Computed values

When NaVO2 (C2/m) is measured, the ordered moment is 0.98 μB (powder, for V). When NaVO$_{2}$ in C2/m is calculated with DFT (PBEsol), the DOS near E$_{F}$ (about ±0.4 eV) is 0.548 states/eV per atom and the maximum site-projected spin moment is 1.481 Bohr magnetons. We ran DFT (PBE) on Co3NiSi8 in Pmmm and found that its DOS near E$_{F}$ (about ±0.4 eV) is 0.276 states/eV per atom. We ran DFT (PBE) on NbWV2O8 in Cmm2 (-1.2% biaxial strain in the (100) plane) and found that its DOS near E$_{F}$ (about ±0.4 eV) is 0.403 states/eV per atom, its spin polarization P close to the Fermi level is 9.63 % and its maximum site-projected spin moment is 1.341 Bohr magnetons. When ZrNbF$_{6}$ in I4/mmm (on the lattice of ZrVF6) is calculated with r2SCAN+rVV10 (remark: doubtful), the DOS near E$_{F}$ (about ±0.4 eV) is 0.773 states/eV per atom. When W$_{2}$MoTaS$_{8}$ in P$\bar{6}$m2 is calculated with DFT (PBE), the DOS near E$_{F}$ (about ±0.4 eV) is 0.172 states/eV per atom. When TiWTa$_{2}$ in C2/m (C2/m order with 44% unlike pairs) is calculated with PW91, the DOS near E$_{F}$ (about ±0.4 eV) is 1.260 states/eV per atom. We ran GFN1-xTB (tight binding) on ordered Zr$_{0.25}$Ti$_{0.75}$Se$_{2}$ in P$\bar{4}$m2 (+1% biaxial strain in the (100) plane) and found that its DOS near E$_{F}$ (about ±0.4 eV) is 0.999 states/eV per atom, its strain energy per atom is 1.138 meV per atom and its mean in-plane stress σ$_{∥}$ (positive = tensile) is 0.877 GPa. We ran DFT (LDA) on TiTaAl$_{2}$ in C2/m (+1.5% uniaxial strain along [010], other dimensions held) and found that its DOS near E$_{F}$ (about ±0.4 eV) is 0.627 states/eV per atom. We ran DFT (PBE) on Mn2CoNi in Pmmm (at 12 GPa) and found that its DOS near E$_{F}$ (about ±0.4 eV) is 1.236 states/eV per atom and its maximum site-projected spin moment is 2.138 Bohr magnetons. When Na$_{4}$Fe$_{4}$PAs$_{3}$ in Pmm2 is calculated with DFT (PBEsol), the DOS near E$_{F}$ (about ±0.4 eV) is 0.537 states/eV per atom. When W3NbS8 in P-6m2 (+1.5% biaxial strain in the (0001) plane) is calculated with r2SCAN+rVV10 (remark: doubtful), the DOS near E$_{F}$ (about ±0.4 eV) is 0.182 states/eV per atom. We ran DFT (PBE) on LaNi$_{2}$Zn in P6$_{3}$/mmc (+3% biaxial strain in the (10-10) plane, other dimensions held) and found that its DOS near E$_{F}$ (about ±0.4 eV) is 0.714 states/eV per atom, its strain energy per atom is 17.86 meV per atom and its mean in-plane stress σ$_{∥}$ (positive = tensile) is 5.530 GPa.